According to PBE, ordered Zr0.5Hf0.5O2 [P-4m2] (remark: doubtful: it includes the strain energy of another functional's geometry) has a formation energy of -3.48 eV/atom.

According to PBE, TiSiO4 [P63] (remark: doubtful: it includes the strain energy of another functional's geometry) has a formation energy of -2.93 eV/atom.

According to r2SCAN+rVV10, MgAg [R-3m] (remark: doubtful: it includes the strain energy of another functional's geometry) has a formation energy of -0.08 eV/atom. Measurements on MgAg (Pm-3m) find a formation enthalpy of -36.9 kJ/mol, or -0.1912 eV/atom (273 K, tin solution calorimetry).

At the PET-OMAD-S (machine-learned potential) level, TiSn5N8 [F-43m] shows a formation energy of -0.16 eV/atom.

At the PET-OMat-S (machine-learned potential) level, SrAg2Si2 [I4/mmm] shows a formation energy of -0.30 eV/atom.

At the PBEsol level, ordered AlP0.4As0.6 [R3m] shows a formation energy of -0.49 eV/atom.

At the r2SCAN level, B2 NiMn [Pm-3m] shows a formation energy of -0.31 eV/atom.

At the LDA level, Ti3Co3GeSi2 [P-6] shows a formation energy of -0.85 eV/atom.

According to PBE, CuNi [P4/nmm] has a formation energy of 0.02 eV/atom.

At the PBE+D3(BJ) level, Sn3S2Se4 [C2/m] (C2/m order with 44% unlike pairs) shows a formation energy of -0.42 eV/atom.

According to SevenNet-l3i5 (machine-learned potential), MnTe2 [Pa-3] has a formation energy of -0.16 eV/atom. Experimentally, it has a formation enthalpy of -125 kJ/mol (at 298 K, from electromotive forces at 300–450 K).

According to PET-OMat-S (machine-learned potential), Cu2In3Sn [Amm2] has a formation energy of 0.07 eV/atom.

At the LDA level, TiSiC2 [P3m1] (remark: doubtful: it includes the strain energy of another functional's geometry) shows a formation energy of -0.13 eV/atom.

According to PET-OMAD-S (machine-learned potential), Ti3AlC2 [P63/mmc] has a formation energy of -0.84 eV/atom.

At the PBE level, LuNbO4 [Cmmm] shows a formation energy of -3.02 eV/atom.

At the r2SCAN+D3(BJ) level, AuAl [Pm-3m] shows a formation energy of -0.25 eV/atom. When AuAl (phase not stated) is measured, the formation enthalpy is -77.4 kJ/mol, or -0.401 eV/atom (assumed ordered).

At the PBEsol level, ordered Si0.5Ge0.5 [Cm] shows a formation energy of 0.01 eV/atom.

At the r2SCAN+D3(BJ) level, ordered Ba0.5Sr0.5Ga2Te4 [C2] (remark: doubtful: it includes the strain energy of another functional's geometry) shows a formation energy of -0.90 eV/atom.

At the PBE+D2 level, ordered ZnSe0.5Te0.5 [R3m] (remark: doubtful: it includes the strain energy of another functional's geometry) shows a formation energy of -0.48 eV/atom.

At the PBE level, Ge2HfTiO6 [Fm-3m] shows a formation energy of -2.09 eV/atom.

At the LDA level, CeAuSb2 [P4/nmm] (remark: doubtful: it includes the strain energy of another functional's geometry) shows a formation energy of -0.71 eV/atom.

According to PBEsol, B1 HgTe has a formation energy of -0.06 eV/atom. As measured, HgTe (F-43m) has a formation enthalpy of -33.9 kJ/mol (298 K).

At the PBE level, BaLi4La [F-43m] (remark: doubtful: it includes the strain energy of another functional's geometry) shows a formation energy of 0.08 eV/atom.

According to r2SCAN, Co3Pt3Cu2 [R3m] (remark: doubtful: it includes the strain energy of another functional's geometry) has a formation energy of -0.01 eV/atom.

According to rev-vdW-DF2, CoCl2 [C2/m] (remark: not the ground state) has a formation energy of -0.67 eV/atom. In experiments on CoCl2 (R-3m), the formation enthalpy is -313 kJ/mol (298 K, assessed thermochemical data).

According to MACE-MPA-0 (machine-learned potential), YCo4Si [P-6m2] has a formation energy of -0.37 eV/atom.

At the r2SCAN+rVV10 level, Zr2RuNb2N5 [R3m] (remark: doubtful: it includes the strain energy of another functional's geometry) shows a formation energy of -1.27 eV/atom.

According to MACE-MPA-0 (machine-learned potential), Mg3Ge2O7 [Cmc21] has a formation energy of -2.30 eV/atom.

At the PBEsol level, Au5Pd [R32] (remark: doubtful: it includes the strain energy of another functional's geometry) shows a formation energy of -0.04 eV/atom.

According to PBEsol, ThPd2Ge2 [I4/mmm] has a formation energy of -0.86 eV/atom.

According to SCAN, Ge2C3 [R3m] (remark: doubtful: it includes the strain energy of another functional's geometry) has a formation energy of 0.81 eV/atom.

According to optB88-vdW, HfTaC2 [R-3m] (remark: doubtful: it includes the strain energy of another functional's geometry) has a formation energy of -0.93 eV/atom.